{"formula": "EuSnN2", "sg": "P3m1, no. 156", "case": "under biaxial strain of -3% in the (10-10) plane, other dimensions fixed", "xc": "PBE", "average DOS within approximately ±0.2 eV of the Fermi level [states/eV per atom]": 1.022, "average v_F [10⁵ m/s]": 0.924, "spin polarization near the Fermi level [%]": 87.25, "largest on-site spin moment [μ_B]": 6.319, "energy difference ΔE with respect to the unstrained lattice [meV atom⁻¹]": 21.09, "mean in-plane stress (negative in compression) [GPa]": -6.354}
{"formula": "lithium fluoride (LiF)", "xc": "PBE+D3", "mean atomic volume [Å3/atom]": 8.0, "experimental value": "volume = 8.17 Å³/atom (diffraction)"}
{"formula": "Na3LiBr4", "sg": "P-43m, no. 215", "xc": "MS2", "ΔE_f [eV per atom]": -1.66}
{"formula": "YSc2N3", "sg": "P-3m1, no. 164", "xc": "PBEsol", "lowest zone-centre optic mode frequency (negative when imaginary) [cm-1]": 153.8}
{"formula": "PtCu3", "sg": "C2/m, no. 12", "case": "-1.5% (100) biaxial strain", "xc": "MEAM (force field)", "energy difference ΔE with respect to the unstrained lattice [meV atom⁻¹]": 5.215, "mean in-plane stress (negative in compression) [GPa]": -4.554}
{"formula": "RbTe2Se6", "sg": "R-3m, no. 166", "xc": "PET-MAD-S 1.6 (machine-learned potential)", "mean atomic volume [Å3/atom]": 34.9}
{"formula": "Sr2NbTiO6", "sg": "I4/m, no. 87", "xc": "PBE", "ΔE_f [eV per atom]": -3.01}
{"formula": "Na3Ni3CrO8", "sg": "R-3m, no. 166", "xc": "PBE+U", "a [angstrom]": 5.929, "cell length c [angstrom]": 16.36}
{"formula": "filled skutterudite LaRu4As12", "sg": "Im-3", "xc": "PET-OMAD-S (machine-learned potential)", "mean atomic volume [Å3/atom]": 18.1}
{"formula": "CaSrZr2O6", "sg": "Pmm2, no. 25", "xc": "PBE", "Debye temperature derived from elastic moduli [K]": 435.5}
{"formula": "NiAs-type scandium monotelluride", "sg": "P63/mmc, no. 194", "case": "+1% (0001) biaxial strain", "xc": "AM05", "remark": "doubtful", "average v_F [10⁵ m/s]": 3.459}
{"formula": "Ca4Fe3C5", "sg": "C2/m, no. 12", "xc": "PBE", "mean atomic volume [Å3/atom]": 16.0}
{"formula": "Pd3Ni4Ge4Si", "sg": "I4mm, no. 107", "xc": "WC", "mean atomic volume [Å3/atom]": 13.7}
{"formula": "spinel zinc indate", "sg": "Fd-3m, no. 227", "xc": "PBE+D3", "mean atomic volume [Å3/atom]": 12.9}
{"formula": "24R-silicon carbide", "sg": "R3m, no. 160", "case": "shear strain of +2.4% between the [0001] and [1-100] directions", "xc": "GFN1-xTB (tight binding)", "orientationally averaged effective hole mass (harmonic average) [m_0]": 0.942, "experimental value": "unstrained SiC (alpha, wurtzite, P63mc): hole mass = 1 m_e (300 K)"}
{"formula": "L12 Pd3Fe", "sg": "Pm-3m", "xc": "PBE", "magnetization M [μB/atom]": 1.08, "experimental value": "saturation moment per atom = 1 μB (Cu3Au type, approximate value)"}